DFT results

Cs2LiGaF6 (cesium lithium gallium fluoride) (P-3m1) was studied in r2SCAN+rVV10, where its magnetic moment equals 0.00 Bohr magnetons per atom.
Within HSE06, NaMnPd2O6 (sodium manganese palladium oxide) (C2/m) is found to have a highest magnetic moment on any atom of 3.35 μ_B, a saturation magnetization of 0.35 T and an energy gain of the FM state over the most stable alternative spin configuration of 0.0 meV per magnetic atom.
Within r2SCAN, TiNbPd (Pnma) is found to have a magnetic moment of 0.00 Bohr magnetons per atom.
CrRuP (chromium ruthenium phosphide) (P-62m) was studied in PBE, where its ρ equals 7.73 g/cm3, its decomposition energy (negative if stable) equals 44 meV/atom, its cohesive energy equals 5.24 eV/atom and its DOS at the Fermi level equals 0.53 per eV per atom.
Within r2SCAN+rVV10, KEuCu2Te4 (potassium europium copper telluride) (P4mm) is found to have a ρ of 6.41 g/cm3, a decomposition energy (negative if stable) of 23 meV/atom, a cohesive energy of 3.49 eV/atom and a DOS at the Fermi level of 0.48 per eV per atom.
CuPt-ordered AlInP2 was studied in HSE06, where its calculated min. direct gap equals 2.45 eV. Experiment gives Al0.5In0.5P (alloy, F-43m) a smallest direct gap of 2.69 eV (film, 5 K).
Within HSE06, Cs5AuSn4 (P-1) is found to have a calculated min. direct gap of 1.18 eV.
SrMoO3 (strontium molybdenum oxide) (Pm-3m) was studied in PBE, where its ΔHf equals -2.38 eV/atom.